Calculated properties

PET-OMat-S (machine-learned potential) predicts that Cr4AlGeC2 (space group P-6m2) (remark: without LO-TO splitting) has a highest optical phonon frequency at Γ of 652 cm^-1. RPBE gives OsMnO4 (space group Cmmm) (remark: doubtful: it relaxed to a cell whose proportions differ from the given one's by over 8%) a formation enthalpy of -1.31 eV atom⁻¹. DFT-LDA predicts that a two-dimensional crystal of SnO (-1% equibiaxial in-plane strain) has a total energy per atom referenced to zero strain of 1.133 meV atom⁻¹ and a mean in-plane stress (σxx + σyy)/2 (negative in compression) of -0.553 N/m. rev-vdW-DF2 gives SnGeBi4S8 (space group C2/m) a mean first-shell distance at the S site of 2.851 Å. Stillinger-Weber (force field) gives Hg4SSe3 (space group P3m1) a minimum optical phonon frequency ω_min at the Γ point (imaginary modes negative) of 32.07 cm^-1. SCAN gives MnFePd3Ni3 (space group P-4m2) a mean density of states in a window of roughly ±0.2 eV centred on EF of 0.504 states/eV per atom, a spin polarization near the Fermi level of -44.62 % and a maximum spin magnetic moment on a single atom of 3.900 μB. PW91 gives Pd2Ni2SiGe3 (space group Pm) (+1% biaxial strain in the (001) plane) a mean density of states in a window of roughly ±0.2 eV centred on EF of 0.334 states/eV per atom, a total energy per atom referenced to zero strain of 1.462 meV atom⁻¹ and a mean in-plane normal stress in the tension-positive convention of 1.559 GPa. revPBE gives CuFeOSe (space group P3m1) (remark: not the ground state) a net magnetic moment μ of 1.08 μB/atom. DFT-LDA gives NaYAsBr (space group R3m) ((0001)-plane biaxial strain: -2%) an average volume per atom of 24.7 Å3/atom. r2SCAN meta-GGA predicts that In2AlAs3 (space group Pm) has a formation enthalpy of -0.46 eV atom⁻¹. DFT-LDA predicts that ZnO (space group R-3m) (lattice parameters set to NiO values) has a maximum zone-centre vibrational frequency of the computational cell of 610.4 cm^-1. When unstrained TiFeO3 (LiNbO3-type, R3c) is measured, a = 5.124, c = 13.747 Å (hexagonal setting, synchrotron powder XRD). When unstrained TiFeO3 (wangdaodeite (LiNbO3 type), R3c) is measured, the density is 4.9 g/cm³. DFT (PBEsol) gives TiFeO3 (space group R3c) ((0001)-plane biaxial strain: +0.75%) a unit-cell parameter a of 5.076 Å, a cell parameter along the c axis of 13.69 Å, a density of 4.950 g cm⁻³, a mean distance to the closest neighbouring atom of 1.925 Å, a distance from iron to the closest atom in its first coordination shell of 2.022 Å and a d_max from Fe to its first coordination shell of 2.131 Å.